Computed values

Calculations on HfRu2Cu [P4/mmm] (at 4 GPa) with PET-OMat-S (machine-learned potential) yield an atomic volume of 14.6 A^3/atom.

With rVV10, we obtain for monoclinic C<sub>8</sub>H<sub>24</sub>Al<sub>2</sub>N<sub>2</sub> [P2<sub>1</sub>/c, no. 14] (remark: doubtful: two programs disagree under rVV10) an atomic volume of 8.7 A^3/atom. Measurements on it find a volume of 9.71 Å³/atom (293 K, diffraction).

With rVV10, we obtain for C5H4N2O3S2 [P-1] (at 4 GPa) (remark: doubtful: the cell isn't fully relaxed) an atomic volume of 9.6 A^3/atom. Measurements on C5H4N2O3S2 (P-1) at ambient pressure find a volume of 11.38 Å³/atom (293 K, diffraction).

With DFT (r2SCAN), we obtain for tetragonal Ru<sub>2</sub>Co<sub>2</sub>Ag [I4mm, no. 107] (remark: doubtful) an atomic volume of 13.3 A^3/atom.

Calculations on monoclinic BeZnSi<sub>2</sub>As<sub>4</sub> [C2, no. 5] with DFT (r2SCAN) yield an atomic volume of 20.2 A^3/atom.

Calculations on monoclinic RuPd<sub>5</sub> [C2/m, no. 12] with r²SCAN-L yield an atomic volume of 15.0 A^3/atom.

Calculations on Fe5Co2Ni [I4/mmm] (+1% biaxial strain in the (001) plane) with DFT (r2SCAN) yield an atomic volume of 11.6 A^3/atom.

With DFT-PBEsol, we obtain for tetragonal YScIn<sub>2</sub>N<sub>4</sub> [I-4m2, no. 119] an atomic volume of 12.7 A^3/atom.

Calculations on orthorhombic Ir<sub>3</sub>CuZn<sub>4</sub> [Cmcm, no. 63] with DFT (r2SCAN) yield an atomic volume of 13.4 A^3/atom.

With DFT (r2SCAN), we obtain for orthorhombic CaCd [Pnma, no. 62] an atomic volume of 29.8 A^3/atom.

With rev-vdW-DF2, we obtain for monoclinic WMo<sub>2</sub>S<sub>2</sub>Se<sub>4</sub> [Cm, no. 8] (under biaxial strain of -1.2% in the (001) plane) an atomic volume of 19.4 A^3/atom.

With TM, we obtain for LaNbB4 [P6/mmm] an atomic volume of 11.0 A^3/atom.

Calculations on rhombohedral Ti<sub>7</sub>W<sub>6</sub> [R-3m, no. 166] with DFT-PBEsol yield an atomic volume of 16.6 A^3/atom.

With DFT (r2SCAN), we obtain for orthorhombic InB<sub>3</sub>AsSb<sub>3</sub> [Amm2, no. 38] an atomic volume of 20.8 A^3/atom.

Calculations on tetragonal Sn<sub>4</sub>ZnTe<sub>5</sub> [I4, no. 79] with DFT-PBEsol yield an atomic volume of 29.3 A^3/atom.

With SCAN+rVV10, we obtain for tetragonal ZrGeO<sub>4</sub> [I4<sub>1</sub>/amd, no. 141] an atomic volume of 11.7 A^3/atom. As measured, ZrGeO4 (I41/a) has a volume of 10.41 Å³/atom (diffraction).